Calculated properties

Calculations on Co5Fe in Cmmm with HSE06 hybrid DFT yield a V/N of 12 Å3/atom.
With DFT (PBEsol), we obtain for trigonal AlAgBaF6 in P312 (at 1.5 GPa) a V/N of 16 Å3/atom.
With r2SCAN+rVV10, we obtain for tetragonal iridium oxide in P42/mnm a V/N of 11 Å3/atom. In experiments on it, the volume is 10.68 Å³/atom (diffraction).
With r2SCAN+D3(BJ)-ATM, we obtain for monoclinic C10H8As3O6Nb in C2 a V/N of 14 Å3/atom.
With mBEEF, we obtain for tetragonal Au2BeSiTe4 in I-42m a V/N of 27 Å3/atom.
Calculations on Hg4SSeTe2 in I-4 (+0.8% biaxial strain in the (100) plane) with MACE-MPA-0 (machine-learned potential) yield a V/N of 33 Å3/atom.
With SevenNet-l3i5 (machine-learned potential), we obtain for orthorhombic Ag3Co3W2 in Amm2 (at 7.5 GPa) a V/N of 14 Å3/atom.
Calculations on tetragonal Mo2Mn5 in I4/mmm with DFT (PBEsol) (remark: doubtful) yield a V/N of 12 Å3/atom.